DFT results

formula, space group, expt., functional, calculated minimum direct band gap [eV], calculated SOC-corrected band gap [eV]
GeSe, "R3m, #160", "GeSe (Pnma): smallest direct gap 1.15 eV (single crystal, room-temperature absorption); GeSe (orthorhombic, Pnma): band gap 1.1 eV (indirect)", HSE06, 0.86, 0.54
As2Ba2O7, "P-1, #2", -, HSE06, 5.61, 5.59